Computed values

Compound & Symmetry & System & observed & Functional & Remark & Result \\
\hline
ordered Zr$_{0.5}$Ti$_{0.5}$GeSi & #5 & - & - & WC & - & N(E) within ~0.4 eV of E$_{F}$ 0.361 states/eV per atom \\
ZnGeHfSnO6 & R3 & - & - & DFT (PBEsol) & - & density 7.319 g/cm3; average nearest-neighbor distance 2.055 Å; a-axis lattice constant 5.409 Å; unit-cell parameter c 14.27 Å; avg. distance from Sn to its 6 NNs 2.082 Å; avg. distance from Hf to its 6 NNs 2.080 Å \\
alpha-PtO$_{2}$ & #164 & substitutional bromine on the oxygen site, 1/18 substitution & - & DFT-LDA & doubtful: it includes the strain energy of another functional's geometry & substitutional energy 2.4 eV \\
NbSe2 & - & neutral Nb vacancy in a sheet, 36-atom cell, Nb-rich & - & PET-MAD-S 1.6 (machine-learned potential) & - & formation enthalpy 3.6 eV \\
Ca4Ag2PbBi & R-3m & Au substituting for Ag, 1 in 8 & - & DFT (PBE) & - & a-axis lattice constant 5.396 Å; unit-cell parameter c 26.55 Å; mean distance between the dopant and its 14 nearest neighbours 3.517 Å; ΔV/V (per-atom volumes) -0.231 % \\
NaSc3HgSb3As & R3m & - & - & DFT (PBE) & doubtful: the gap is so narrow that the bands may be inverted & hole eff. mass (directional harmonic avg.) 0.524 mₑ \\
HfGeO$_{4}$ & #14 & - & HfGeO4 (I41/a): volume 10.34 Å³/atom (diffraction) & SCAN & - & cell volume per atom 11 Å^3/atom \\
ordered Sn$_{0.75}$Si$_{0.25}$S$_{2}$ & - & neutral sulfur vacancy (site 2 of 3) in a sheet, simulation box of 24 atoms & - & HSE06@PBE & doubtful & EA 5.0 eV \\
NiCoTi$_{2}$Si$_{8}$ & #65 & neutral native silicon interstitial, relative to the pure elements, supercell of 24 atoms & - & PET-MAD-S 1.6 (machine-learned potential) & - & formation enthalpy 0.4 eV \\
CrWSi$_{4}$ & #12 & (100) facet, 3.8 Å thick layer & - & r2SCAN meta-GGA & doubtful & vacuum work function 4.4 eV \\
ordered Nb$_{0.5}$Ta$_{0.5}$C & #123 & - & - & DFT (PBEsol) & - & N(E) within ~0.2 eV of E$_{F}$ 0.335 states/eV per atom; avg. Fermi velocity v$_{F}$ 8.660 10⁵ m/s \\
Mo3ReS8 & Imm2 & neutral S vacancy (site 4 of 4), 24-atom cell & - & GFN1-xTB (tight binding) & doubtful: it relaxed to a cell whose proportions differ from the given one's by over 8% & N(E) within ~0.4 eV of E$_{F}$ 0.211 states/eV per atom \\
BeLiAs & - & slab model of the (100) surface, about 9 Å thick, orientation given in the ordered crystal's axes, with indium in place of the outermost lithium & - & DFT (PBE) & - & vacuum work function 4.1 eV \\
Ti2SiGe3 & C2 & - & - & r2SCAN meta-GGA & doubtful: it includes the strain energy of another functional's geometry & formation energy -0.4 eV per atom \\
CdGeI$_{4}$ & #6 & - & - & PBE+D3(BJ) & - & theoretical energy band gap 1.8 eV \\
AlTa$_{3}$C$_{2}$ MAX phase & - & substitutional nitrogen on the carbon site, 25% N substitution & - & LAK & - & N(E) within ~0.4 eV of E$_{F}$ 0.261 states/eV per atom \\
vacancy-ordered double perovskite Cs2SnCl6 & Fm-3m & - & band gap 3.9 eV (vacancy-ordered double perovskite) & HSE06@PBE & - & theoretical energy band gap 4.0 eV \\
Heusler-type Mn$_{3}$Si & - & neutral silicon on the manganese site (next to 8 Mn), simulation box of 32 atoms & - & LAK & - & net spin magnetic moment per cell 57.15 μB; maximum local spin moment 2.963 μB \\
NbTi$_{2}$N$_{3}$ & #164 & substitutional oxygen on the nitrogen site (next to 6 Ti), 1/12 substitution & - & DFT (PBE) & - & substitutional energy -1.6 eV \\
HfSiC$_{2}$ & #160 & neutral carbon vacancy (next to 3 Hf and 1 Si), relative to the pure elements, supercell of 28 atoms & - & r2SCAN meta-GGA & doubtful: it includes the strain energy of another functional's geometry & formation enthalpy 1.8 eV \\
PbO & #31 & 2D form, 4-layer slab & - & HSE06@PBE & - & ionization energy 5.5 eV \\
wurtzite AlAs & - & substitutional tin on the aluminum site, 1/24 substitution & - & DFT (PBE) & doubtful: it includes the strain energy of another functional's geometry & substitutional energy 1.8 eV \\
ordered In$_{0.8}$Ga$_{0.2}$P$_{0.8}$As$_{0.2}$ & #8 & (010) facet, 6.2 Å thick layer & - & SCAN & - & EA 4.6 eV \\
NbWS3Se & P3m1 & neutral S vacancy (site 3 of 3), 24-atom cell & - & rev-vdW-DF2 & doubtful & N(E) within ~0.4 eV of E$_{F}$ 0.435 states/eV per atom \\